Simulation summary

Calculations on CsKScInCl$_6$ [R3] with PBEsol yield a formation energy from the elements of -1.88 eV atom⁻¹. With HSE06, we obtain for CdIr$_2$Sn$_2$ [P$\bar{3}$m1] (remark: without LO-TO splitting) a highest phonon wavenumber at q = 0 (without LO–TO splitting) of 196 cm^-1. Calculations on Cu$_2$In$_3$ [P$\bar{3}$m1] (fixed Pd$_2$In$_3$ cell) with N12 yield an electronic density of states near the Fermi level (within about 0.2 eV) of 0.403 states/eV per atom. With PET-OMat-S (machine-learned potential), we obtain for V3Ir5 [Amm2] a V/N of 14.0 Å³/atom. Calculations on InGa$_4$As$_2$Sb$_3$ [R3m] ([0001] axis strained uniaxially by +1.5%) with PBEsol yield a V/N of 27.5 Å³/atom. Calculations on Hf$_2$SnSSe$_5$ [P3m1] ([11$\bar{2}$0] axis strained uniaxially by +0.8%) with HSE06+D3(BJ) yield a calculated min. direct gap of 1.686 eV, a ΔE vs. the undeformed cell of 0.574 meV/atom and a uniaxial stress (tension positive) of 0.967 GPa. Calculations on Sc3Y2GaN6 [P-6m2] with SCAN (remark: doubtful: it includes the strain energy of another functional's geometry) yield a formation energy from the elements of -1.65 eV atom⁻¹. With r²SCAN+D3(BJ), we obtain for K3Zn2F7 [I4/mmm] (+2.4% biaxial strain in the (100) plane) a calculated min. direct gap of 6.199 eV. With PBEsol, we obtain for Ce4Mn4SiGe3 [I4mm] (remark: without LO-TO splitting) a highest phonon wavenumber at q = 0 (without LO–TO splitting) of 357 cm^-1. Calculations on HfTi$_3$Si$_2$C$_6$ [P3m1] (biaxial ε$_∥$ = -0.75%, (0001) plane) with PBEsol yield a ΔE vs. the undeformed cell of 1.446 meV/atom and an average in-plane stress (tensile positive) of -2.511 GPa. With PET-OMAD-S+D3(BJ) (machine-learned potential), we obtain for GaAl$_4$P$_5$ [R3m] a frequency of the lowest Γ-point optical mode (negative values denote imaginary frequencies) of 59.99 cm^-1, a mean phonon thermal conductivity κ$_{ph}$ at a temperature of 300 K of 42.21 W/mK, a lattice thermal conductivity κ$_⊥$ (normal to c) at 300 K of 49.64 W/mK, a lattice thermal conductivity parallel to c (300 K) of 27.34 W/mK and an isotropic average of the lattice thermal conductivity tensor at 300 K in the absence of isotopic disorder of 42.81 W/mK. Calculations on SrPd$_2$SiSb [I4mm] with PBEsol yield a V/N of 20.4 Å³/atom. Calculations on Al$_3$P$_2$As [I$\bar{4}$m2] with LDA (remark: doubtful: it includes the strain energy of another functional's geometry) yield a formation energy from the elements of -0.56 eV atom⁻¹. With GFN1-xTB (tight binding), we obtain for GaAl$_5$PAs$_5$ [P3m1] (biaxial ε$_∥$ = +1.2%, (0001) plane) a V/N of 22.3 Å³/atom. With SevenNet-0+D3(BJ) (machine-learned potential), we obtain for SnBr$_2$I$_2$ [C2/c] a frequency of the lowest Γ-point optical mode (negative values denote imaginary frequencies) of 20.54 cm^-1. With PBEsol, we obtain for Li$_3$ClIBr [Cc] a compression modulus of 20 GPa. With r²SCAN+SOC, we obtain for PtZn$_2$Ga [P4/mmm] an electronic density of states near the Fermi level (within about 0.2 eV) of 0.228 states/eV per atom. With RPA@r²SCAN, we obtain for α-SnSe [Pnma] a formation energy from the elements of -0.47 eV atom⁻¹. As measured, SnSe (Pnma) has a formation enthalpy of -89.96 kJ/mol, or -0.4662 eV/atom. Calculations on Mg$_3$Sc$_4$Zr [P4/mmm] with rVV10 yield an electronic density of states near the Fermi level (within about 0.2 eV) of 1.226 states/eV per atom. With r²SCAN-L, we obtain for Sc$_4$PAs$_3$ [Cmmm] an electronic density of states near the Fermi level (within about 0.2 eV) of 0.114 states/eV per atom. Calculations on NiCu2In [P4/mmm] with PBEsol yield a ρ$_{0λ}$ averaged over transport directions of 7.882 10⁻¹⁶ Ω m², a basal-plane ρλ of 7.612 10⁻¹⁶ Ω m², an out-of-plane (c-axis) ρλ product of 8.483 10⁻¹⁶ Ω m², a Hill-averaged Poisson ratio of 0.346, a polycrystalline longitudinal sound velocity of 4.787 km s⁻¹ and a polycrystalline transverse sound velocity of 2.320 km s⁻¹. With PET-OMat-S (machine-learned potential), we obtain for SrMg2PtIn [I4mm] a frequency of the lowest Γ-point optical mode (negative values denote imaginary frequencies) of 67.35 cm^-1. Calculations on gamma-nickel orthosilicate (biaxial ε$_∥$ = -1.6%, (110) plane) with PBEsol yield a frequency of the lowest Γ-point optical mode (negative values denote imaginary frequencies) of 159.4 cm^-1. With HSE06, we obtain for CuAgHgSnS4 [I-4] a calculated VBM–CBM gap of 0.83 eV.